Formula & Space group & Case & Functional & Result & expt. \\
\hline
O1-nickel dioxide & P-3m1 & neutral F interstitial, 27-atom supercell & PBE+D3(BJ) & largest displacement of a host atom 0.229 angstrom & - \\
LiAg2Ga & Fm-3m & (110)-oriented surface, 9.0 Å thin film & PBEsol & calculated VBM–CBM gap 0.0 eV & - \\
GeBi2Te4 & R3m & - & LDA & atomic volume 31 Å³/atom & GeBi2Te4 (R-3m): volume 29.61 Å³/atom (diffraction) \\
AgSbSeTe & P3m1 & (11-20)-oriented surface, 8.5 Å thin film & PBE & VBM depth below vacuum 5.1 eV & - \\